Q: What does HSE06 give for tetragonal CoNiZn2 in P4/mmm, #123?
A: The elastic tensor component C13 is 137.4 GPa, the elastic tensor component C33 is 211.4 GPa, the elastic tensor component C44 is 127.8 GPa, the Poisson's ratio from the Hill-averaged bulk and shear moduli is 0.282, the longitudinal acoustic velocity (polycrystalline average) is 5.548 km/s and the transverse elastic wave velocity in the polycrystal is 3.054 km/s.

Task: estimate the WC result for CaZn3Ge in P4mm.
Answer: computed energy band gap 0.00 eV

Q: What does LDA give for orthorhombic Nb3Ru6MnFe2 in Immm, #71 (remark: doubtful: it includes the strain energy of another functional's geometry)?
A: The enthalpy of formation is 0.05 eV per atom.

Task: estimate the PBEsol result for CoRh in Amm2 (on the lattice of FeCo) (remark: doubtful).
Answer: magnetization M 0.41 μB/atom

Q: What does HSE06 give for SrSe in P63/mmc?
A: The computed energy band gap is 3.33 eV.
Measurements on SrSe (NaCl type, Fm-3m) find an optical gap of 3.73 eV (300 K, absorption edge).

Task: estimate the HSE06 result for rhombohedral AlGaF6 in R-3, #148.
Answer: lowest optical-branch frequency at the BZ center (negative for an imaginary mode) 98.35 1/cm

Q: What does HSE06 give for orthorhombic CaCuAg in Imma, #74?
A: The computed energy band gap is 0.00 eV.

Q: What does HSE06 give for tetragonal RuNi2Ge3 in P4/mmm, #123?
A: The computed energy band gap is 0.00 eV.

Task: estimate the PET-OMat-S (machine-learned potential) result for tetragonal Bi2AsN in P4/mmm, #123.
Answer: bulk modulus B 88 GPa

Task: estimate the HSE06 result for orthorhombic Ge3Si7 in Imm2, #44 (+0.5% uniaxial strain along [010]).
Answer: longest Ge bond length in the first coordination shell 2.434 angstrom and ⟨ε_⊥⟩ -0.099 %

Q: What does HSE06 give for tetragonal BaMg2PtSi in I4mm, #107?
A: The lowest optical-branch frequency at the BZ center (negative for an imaginary mode) is 83.66 1/cm.

Q: What does HSE06 give for monoclinic La3ScSe4O4 in C2, #5 (remark: doubtful)?
A: The effective mass of electrons is 0.47 m_0.

Q: What does WC give for triclinic Cd2MgZn3S2Se4 in P1, #1?
A: The hole conductivity effective mass (directional harmonic mean) is 0.324 m_0 and the mixing enthalpy with respect to Imm2 CdZn2SSe2 and Imm2 CdMg2SSe2 is 1.081 meV per atom.

Q: What does LDA give for W3HfSe4Te4 in Pmm2 (remark: doubtful: it includes the strain energy of another functional's geometry)?
A: The enthalpy of formation is -0.38 eV per atom.

Q: What does HSE06 give for rhombohedral CdHg3Se3Te in R3m, #160?
A: The atomic volume is 30.8 Å^3/atom.

Q: What does r2SCAN give for Y2CoRu3P4 in C222 (+1% biaxial strain in the (001) plane) (remark: without LO-TO splitting)?
A: The top zone-centre optical mode is 413 1/cm.

Task: estimate the SCAN0 result for tetragonal Ga2NAs in P-4m2, #115 (+3% shear strain between [110] and [001]).
Answer: computed minimum direct energy gap 1.391 eV

Q: What does PBEsol give for orthorhombic Nb2O5 in Fdd2, #43?
A: The lattice parameter b is 21.77 angstrom, the ρ is 2.615 g/cm^3 and the mean nearest-neighbor separation is 1.794 angstrom.
Experimentally, Nb2O5 (phase not stated) has a density of 4.47 g/cm³ (theoretical (fully dense)).

Task: estimate the vdW-DF2 result for hexagonal Mg2RuGa in P6_3/mmc, #194.
Answer: computed energy band gap 0.00 eV

Task: estimate the vdW-DF3-opt2 result for cubic Y2RhPd in Fm-3m, #225.
Answer: atomic volume 20.4 Å^3/atom

Task: estimate the PBEsol result for rhombohedral Al7PAs6 in R3m, #160.
Answer: hole conductivity effective mass (directional harmonic mean) 0.260 m_0, Hill shear modulus 40.42 GPa, VRH Young's modulus 102.6 GPa, elastic tensor component C11 136.0 GPa and elastic tensor component C12 47.52 GPa

Q: What does MGGAC give for monoclinic BaNb2O6 in C2/m, #12?
A: The effective mass of electrons is 1.14 m_0.

Task: estimate the PET-MAD-S 1.6 (machine-learned potential) result for monoclinic Mg3Zn3S2Te3Se in Cm, #8.
Answer: atomic volume 26.3 Å^3/atom

Task: estimate the HSE06 result for orthorhombic Ba2Sr3Pd in Immm, #71 (-2.4% biaxial strain in the (001) plane, other dimensions held).
Answer: computed energy band gap 0.00 eV

Task: estimate the PET-MAD-S 1.6 (machine-learned potential) result for orthorhombic Ba3SeTe2 in Immm, #71 (remark: without LO-TO splitting).
Answer: top zone-centre optical mode 112 1/cm

Task: estimate the mTASK result for monoclinic CdZn3S3Te in Cm, #8 (+3% uniaxial strain along [100]).
Answer: computed minimum direct energy gap 1.685 eV

Task: estimate the MS2 result for rhombohedral YCuZnAl in R3m, #160 (on the lattice of CaCuZnAl).
Answer: DOS within ~0.2 eV of E_F 0.579 states/eV per atom and mean Fermi velocity ⟨v_F⟩ 4.943 10⁵ m/s

Task: estimate the PET-MAD-S 1.6 (machine-learned potential) result for CdZn3S3Se in R3m (+4.5% shear strain between [0001] and [11-20]) (remark: without LO-TO splitting).
Answer: top zone-centre optical mode 331 1/cm

Q: What does PET-OMat-S (machine-learned potential) give for hexagonal Zr6CuP2 in P-62m, #189?
A: The bulk modulus B is 124 GPa.

Q: What does AM05 give for triclinic ZnIn3PTe4 in P1, #1 (remark: doubtful: it includes the strain energy of another functional's geometry)?
A: The enthalpy of formation is -0.31 eV per atom.

Task: estimate the HSE06 result for triclinic Mg2Zn4Se4STe in P1, #1.
Answer: effective mass of electrons 0.16 m_0

Task: estimate the HSE06 result for cubic InVO4 in F-43m, #216 (remark: without LO-TO splitting).
Answer: top zone-centre optical mode 1030 1/cm
Measurements on InVO4 (Cmcm) find a highest zone-centre phonon of 918 cm⁻¹ (Raman).